First-principles data

- NaCl-type ZrSe: r2SCAN volume 20.5 Å³ per atom
- SnGa2CaAs4 (I-42m): r2SCAN+rVV10 bulk modulus 56 GPa
- CaIr2Ga2 (Fddd): r2SCAN energy of formation -0.66 eV per atom
- Bi14Mg8Ba11 (C2/m): r2SCAN density 6.33 g/cm³, energy above competing phases 15 meV/atom, cohesive energy 2.99 eV/atom, states at Fermi level 0.06 per eV per atom
- Cu3In2GaTe6 (C2): HSE06 volume 29.6 Å³ per atom
- olivine-type SnMg2S4: r2SCAN lattice thermal conductivity along a at 300 K by the Boltzmann equation in r2SCAN 1.90 W/(m K), lattice thermal conductivity along b at 300 K by the Boltzmann equation in r2SCAN 2.85 W/(m K), lattice thermal conductivity along c at 300 K by the Boltzmann equation in r2SCAN 3.45 W/(m K), free path beyond which half of the heat is carried at 300 K by the Boltzmann equation in r2SCAN 31.7 nm, mean lattice thermal conductivity with one isotope of each element at 300 K by the Boltzmann equation in r2SCAN 2.78 W/(m K), share of the heat-carrying phonons' scattering that is by four-phonon collisions in r2SCAN at 300 K 6.47 %
- Ga3MgY (Cmcm): linear response in r2SCAN electron-phonon coupling λ 0.51
- Y4As3 (R-3m): r2SCAN resistivity at 300 K of a square wire 8 nm wide in r2SCAN, with any correction for spin-orbit coupling 69.3 μΩ cm, Drude lifetime of the electrons at 300 K in r2SCAN, with any correction for spin-orbit coupling 19.6 fs, phonon-limited resistivity at 77 K by Ziman's formula in r2SCAN, with any correction for spin-orbit coupling 8.81 μΩ cm, plasma energy in r2SCAN 2.25 eV, rise of the phonon-limited resistivity with temperature at 300 K in r2SCAN, with any correction for spin-orbit coupling 0.354 % per K, ratio of the highest to the lowest resistivity by direction in r2SCAN, with any correction for spin-orbit coupling 5.97
- orthorhombic indium(II) sulfide: HSEsol net moment 0.00 μB per atom
- Ti5Ga3O (P63/mcm): r2SCAN density 5.94 g/cm³, energy above competing phases -16 meV/atom, cohesive energy 4.93 eV/atom, states at Fermi level 0.52 per eV per atom
- ScHf3N4 (Cmmm): r2SCAN density 11.48 g/cm³, energy above competing phases 8 meV/atom, cohesive energy 7.29 eV/atom, states at Fermi level 0.27 per eV per atom
- Sc4AsS3 (I4/mmm): r2SCAN phonon-limited resistivity at 300 K along the best direction in r2SCAN, with any correction for spin-orbit coupling 25.66 μΩ cm
- PrNiZn (P-62m): r2SCAN volume 19.2 Å³ per atom
- β-K2SO4-type dibarium silicate: AMSET (on r2SCAN's bands) mobility of electrons in the photodiode 10.5 cm²/(V s), mobility of holes in the photodiode 0.8 cm²/(V s)
- GaS (R-3m): DD-r2SCANH with spin-orbit coupling calculated band gap 2.85 eV [lab value: GaS (3-layer polytype, R-3m): band gap = 2.55 eV (film, room-temperature photoluminescence)]
- cubic spinel cadmium indium oxide: r2SCAN density 6.93 g/cm³, energy above competing phases -17 meV/atom, cohesive energy 4.16 eV/atom [lab value: density = 6.92 g/cm³ (spinel, powder)]